TiMoN in #156 by DFT-PBEsol => direction-averaged ρλ 11.33 10⁻¹⁶ Ω m², resistivity–mean free path product in the basal plane 11.70 10⁻¹⁶ Ω m², ρ_0λ along c 10.66 10⁻¹⁶ Ω m², ν_H 0.270, longitudinal wave velocity of the polycrystalline aggregate 7.630 km s⁻¹, S-wave velocity of the polycrystalline material 4.283 km s⁻¹
CsCl-type MgPd in Pm-3m, +2% biaxial strain in the (001) plane by MS2 => average volume per atom 15.6 Å³/atom [experiment: unstrained MgPd (Pm-3m): volume 15.19 Å³/atom (diffraction)]
NbTaVC2 in #160 by PET-OMAD-S (machine-learned potential) => average volume per atom 11.7 Å³/atom
cubic BAs in F-43m by HSE06@PBE => calculated lowest direct band-gap energy E_dir 4.105 eV [experiment: smallest direct gap 4.12 eV (zinc blende, 300 K, spectroscopic ellipsometry)]
Pt2Al3 in #164, +0.5% uniaxial strain parallel to [0001] by MEAM (force field) => average volume per atom 16.3 Å³/atom
lithium hexafluorophosphate in #148 by DFT-PBEsol => elastic stiffness c33 61.35 GPa, elastic stiffness c44 22.08 GPa, ν_H 0.141, longitudinal wave velocity of the polycrystalline aggregate 4.003 km s⁻¹, S-wave velocity of the polycrystalline material 2.588 km s⁻¹, Debye temperature from elastic constants 379.6 K
AuCu2In in #164 by DFT (LDA) => average volume per atom 15.2 Å³/atom
Ta2Ag in #164 by PET-OMat-S (machine-learned potential) => bulk modulus K 160 GPa
B2NP in #122, +1% biaxial strain parallel to (110) by DFT-PBEsol => bulk modulus K 227 GPa
GaAl2AsSb2 in Cm by DFT-PBEsol => bulk modulus K 58 GPa
Al2SbP in P-4m2 by DFT-PBEsol => average volume per atom 24.6 Å³/atom
zinc blende boron nitride, uniaxially strained by +2.4% along [110], zero transverse strain by HSE03 => calculated lowest direct band-gap energy E_dir 9.860 eV [experiment: BN (hexagonal layered, P63/mmc): smallest direct gap 6.36 eV (film, 300 K, photocurrent excitation spectroscopy)]